First-principles data

According to DFT-HSE06, monoclinic Cu2CdSiSTeSe2 (space group Cm) has a ρ_calc of 5.253 g/cm³, an average nearest-neighbour interatomic distance of 2.330 Å, a lattice parameter along the a axis of 8.197 Å, a lattice parameter b of 8.163 Å, a unit-cell edge length c of 6.795 Å and a conventional unit-cell parameter β of 125.5 °.
At the DFT-r2SCAN level, trigonal CsHgInBr6 (space group P312) shows a ρ_calc of 4.258 g/cm³, an average nearest-neighbour interatomic distance of 2.819 Å, a lattice parameter along the a axis of 7.118 Å, a unit-cell edge length c of 8.245 Å and an average Br-site bond length (2 nearest neighbors) of 2.763 Å.
According to DFT-r2SCAN, tetragonal YSc2Au3 (space group P4/mmm) has a ρ_calc of 10.38 g/cm³, an average nearest-neighbour interatomic distance of 2.942 Å, a lattice parameter along the a axis of 3.456 Å, a unit-cell edge length c of 10.31 Å and an Au-site bond distance averaged over the first neighbor shell of 3.151 Å.
At the DFT-PBEsol level, tetragonal CoPt8 (space group I4/mmm) shows a ρ_calc of 20.43 g/cm³, an average nearest-neighbour interatomic distance of 2.698 Å, a lattice parameter along the a axis of 8.246 Å, a unit-cell edge length c of 3.873 Å and an average Pt-site bond length (12 nearest neighbors) of 2.750 Å.
According to DFT-PBEsol, orthorhombic Ba2Mg3CdGe4 (space group C222) has a ρ_calc of 5.165 g/cm³, an average nearest-neighbour interatomic distance of 2.839 Å, a lattice parameter along the a axis of 6.514 Å, a lattice parameter b of 11.36 Å, a unit-cell edge length c of 6.523 Å and an average distance from Mg to its 4 nearest neighbors of 2.764 Å.
At the DFT-r2SCAN level, cubic MgPd2Sn (space group Fm-3m) shows a ρ_calc of 8.841 g/cm³, an average nearest-neighbour interatomic distance of 2.789 Å, a lattice parameter along the a axis of 6.442 Å and an average Mg-site bond length (8 nearest neighbors) of 2.789 Å.
At the DFT-r2SCAN level, orthorhombic V2Pt (space group Fmmm) shows a ρ_calc of 11.78 g/cm³, an average nearest-neighbour interatomic distance of 2.657 Å, a lattice parameter along the a axis of 3.653 Å, a lattice parameter b of 3.859 Å, a unit-cell edge length c of 11.88 Å and an average Pt-site bond length (12 nearest neighbors) of 2.701 Å.
According to DFT-r2SCAN, orthorhombic PbSi5 (space group Imm2) has a ρ_calc of 4.234 g/cm³, an average nearest-neighbour interatomic distance of 2.396 Å, a lattice parameter along the a axis of 3.991 Å, a lattice parameter b of 11.99 Å, a unit-cell edge length c of 5.698 Å and an average Pb-site bond length (4 nearest neighbors) of 2.637 Å.
At the DFT-PBEsol level, tetragonal EuSb2O4I (space group P4/mmm) shows a ρ_calc of 7.084 g/cm³, an average nearest-neighbour interatomic distance of 2.361 Å, a lattice parameter along the a axis of 3.832 Å, a unit-cell edge length c of 9.363 Å and an average Sb-site bond length (4 nearest neighbors) of 2.163 Å.
According to DFT-r2SCAN, MgCdCu2O4 (space group R3m) has a ρ_calc of 5.430 g/cm³, an average nearest-neighbour interatomic distance of 1.976 Å, a lattice parameter along the a axis of 3.291 Å, a unit-cell edge length c of 32.06 Å and an average Cu-site bond length (4 nearest neighbors) of 1.966 Å.
According to DFT-r2SCAN, tetragonal V4Rh4Zn3In (space group I4mm) has a ρ_calc of 9.085 g/cm³, an average nearest-neighbour interatomic distance of 2.596 Å, a lattice parameter along the a axis of 4.250 Å, a unit-cell edge length c of 18.75 Å, an average distance from Zn to its 14 nearest neighbors of 2.871 Å and an average distance from In to its 14 nearest neighbors of 2.894 Å.
According to DFT-HSE06, Li2NaAuO (space group P4/mmm) has a ρ_calc of 5.634 g/cm³, an average nearest-neighbour interatomic distance of 2.222 Å, a lattice parameter along the a axis of 3.980 Å, a unit-cell edge length c of 4.649 Å and an average Li-site bond length (2 nearest neighbors) of 1.990 Å.
At the DFT-r2SCAN level, orthorhombic YNiB2 (space group Amm2) shows a ρ_calc of 5.154 g/cm³, an average nearest-neighbour interatomic distance of 1.967 Å, a lattice parameter along the a axis of 3.828 Å, a lattice parameter b of 4.791 Å, a unit-cell edge length c of 5.945 Å and a B-site bond distance averaged over the first neighbor shell of 1.609 Å.
At the DFT-r2SCAN level, monoclinic Co2Ir2Ni (space group Cm) shows a ρ_calc of 15.08 g/cm³, an average nearest-neighbour interatomic distance of 2.543 Å, a lattice parameter along the a axis of 8.142 Å, a lattice parameter b of 3.696 Å, a unit-cell edge length c of 5.762 Å and a conventional unit-cell parameter β of 134.6 °.
According to DFT-r2SCAN, orthorhombic TiTaMoAl (space group Pmmm) has a ρ_calc of 8.992 g/cm³, an average nearest-neighbour interatomic distance of 2.731 Å, a lattice parameter along the a axis of 3.514 Å, a lattice parameter b of 4.181 Å, a unit-cell edge length c of 4.421 Å and an average Mo-site bond length (14 nearest neighbors) of 2.958 Å.
According to DFT-r2SCAN, Cd4PbS5 (space group R3m) has a ρ_calc of 5.004 g/cm³, an average nearest-neighbour interatomic distance of 2.571 Å, a lattice parameter along the a axis of 4.183 Å, a unit-cell edge length c of 53.69 Å and an average Pb-site bond length (4 nearest neighbors) of 2.840 Å.
At the DFT-PBEsol level, rhombohedral MnRu2Sn (space group R-3m) shows a ρ_calc of 10.71 g/cm³, an average nearest-neighbour interatomic distance of 2.655 Å, a lattice parameter along the a axis of 4.354 Å, a unit-cell edge length c of 10.64 Å and an average Sn-site bond length (8 nearest neighbors) of 2.664 Å.
According to r2SCAN+rVV10, monoclinic Sn5SiP6 (space group Cm) has a ρ_calc of 4.371 g/cm³, an average nearest-neighbour interatomic distance of 2.441 Å, a lattice parameter along the a axis of 6.663 Å, a lattice parameter b of 11.54 Å, a unit-cell edge length c of 8.282 Å and a conventional unit-cell parameter β of 105.6 °.
At the DFT-r2SCAN level, hexagonal CaCdAsH (space group P63mc) shows a ρ_calc of 4.687 g/cm³, an average nearest-neighbour interatomic distance of 2.229 Å, a lattice parameter along the a axis of 4.349 Å, a unit-cell edge length c of 9.881 Å and an average As-site bond length (3 nearest neighbors) of 2.653 Å.
Measurements on Sr3SnO (Pm-3m) find a density of 4.78 g/cm³ (perovskite type) and a = 5.139 Å (cubic antiperovskite, single crystal, literature diffraction value). According to DFT-r2SCAN, antiperovskite Sr3SnO (space group Pm-3m) has a ρ_calc of 4.843 g/cm³, an average nearest-neighbour interatomic distance of 2.786 Å, a lattice parameter along the a axis of 5.147 Å and an average Sn-site bond length (12 nearest neighbors) of 3.639 Å.
In experiments on YNbO4 (C2/c), the density is 5.57 g/cm³ (β-fergusonite, calculated from cell) and a = 7.645, b = 10.999, c = 5.317 Å (structure refinement by Weitzel & Schröcke, on the paper's own axes). According to DFT-r2SCAN, fergusonite yttrium niobate has a ρ_calc of 5.527 g/cm³, an average nearest-neighbour interatomic distance of 1.952 Å, a lattice parameter along the a axis of 7.084 Å, a lattice parameter b of 10.98 Å, a unit-cell edge length c of 5.093 Å and a conventional unit-cell parameter β of 131.8 °.
At the DFT-r2SCAN level, hexagonal TaNb5N6 (space group P-62m) shows a ρ_calc of 9.481 g/cm³, an average nearest-neighbour interatomic distance of 2.201 Å, a lattice parameter along the a axis of 5.138 Å, a unit-cell edge length c of 5.588 Å, an average distance from Nb to its 6 nearest neighbors of 2.214 Å and an average distance from Ta to its 6 nearest neighbors of 2.193 Å.
According to DFT-r2SCAN, tetragonal W2RuAl (space group I4/mmm) has a ρ_calc of 13.85 g/cm³, an average nearest-neighbour interatomic distance of 2.610 Å, a lattice parameter along the a axis of 3.692 Å, a unit-cell edge length c of 8.724 Å and an average Al-site bond length (12 nearest neighbors) of 2.775 Å.
At the DFT-r2SCAN level, trigonal InGaAl4Sb6 (space group P3m1) shows a ρ_calc of 4.677 g/cm³, an average nearest-neighbour interatomic distance of 2.686 Å, a lattice parameter along the a axis of 4.391 Å, a unit-cell edge length c of 21.75 Å and a Sb-site bond distance averaged over the first neighbor shell of 2.694 Å.
At the DFT-r2SCAN level, MnCo2In (space group Fm-3m) (remark: doubtful: the cells may be in different spin or electronic states, so their differences needn't come from the stated change) shows a ρ_calc of 8.851 g/cm³, an average nearest-neighbour interatomic distance of 2.597 Å, a lattice parameter along the a axis of 5.998 Å and an average In-site bond length (8 nearest neighbors) of 2.597 Å.
At the DFT-r2SCAN level, InAl5As3P3 (space group P3m1) shows a ρ_calc of 3.487 g/cm³, an average nearest-neighbour interatomic distance of 2.414 Å, a lattice parameter along the a axis of 3.990 Å, a unit-cell edge length c of 19.60 Å and an average P-site bond length (4 nearest neighbors) of 2.408 Å.
At the r2SCAN+D3(BJ) level, monoclinic vanadium pentafluoride (VF5) (space group Cc) (under an applied pressure of 1 GPa) shows a ρ_calc of 3.108 g/cm³, an average nearest-neighbour interatomic distance of 1.720 Å and a maximum first-shell bond length around fluorine of 1.734 Å.
At the DFT-r2SCAN level, monoclinic Ag2SrI4 (space group C2/m) shows a ρ_calc of 4.780 g/cm³, an average nearest-neighbour interatomic distance of 2.892 Å, a lattice parameter along the a axis of 15.09 Å, a lattice parameter b of 4.841 Å, a unit-cell edge length c of 7.906 Å and a conventional unit-cell parameter β of 102.6 °.
In experiments on RhSn2 (I4/mcm), a = 6.4, c = 5.64 Å (C16, above 500 C form). In experiments on RhSn2 (CoGe2 type), the density is 9.39 g/cm³ (low-temperature form). According to DFT-r2SCAN, tetragonal RhSn2 (space group I4/mcm) has a ρ_calc of 9.565 g/cm³, an average nearest-neighbour interatomic distance of 2.802 Å, a lattice parameter along the a axis of 6.433 Å, a unit-cell edge length c of 5.712 Å and an average Rh-site bond length (10 nearest neighbors) of 2.813 Å.
According to DFT-r2SCAN, monoclinic CaAlSnGe2 (space group Cm) has a ρ_calc of 4.566 g/cm³, an average nearest-neighbour interatomic distance of 2.745 Å, an average distance from Al to its 4 nearest neighbors of 2.689 Å and an average distance from Sn to its 4 nearest neighbors of 2.689 Å.
At the DFT-r2SCAN level, hexagonal AgInSn (space group P63mc) shows a ρ_calc of 7.742 g/cm³, an average nearest-neighbour interatomic distance of 2.877 Å, a lattice parameter along the a axis of 4.563 Å, a unit-cell edge length c of 8.121 Å and an average Ag-site bond length (7 nearest neighbors) of 2.887 Å.
According to DFT-r2SCAN, CaTiF6 (space group Fm-3m) (+1% uniaxial strain along [110]) has a ρ_calc of 2.392 g/cm³, an average nearest-neighbour interatomic distance of 1.918 Å, a minimum first-shell coordination distance d_min of F of 1.870 Å, a maximum first-shell bond length around fluorine of 1.871 Å and an average transverse strain of -0.412 %.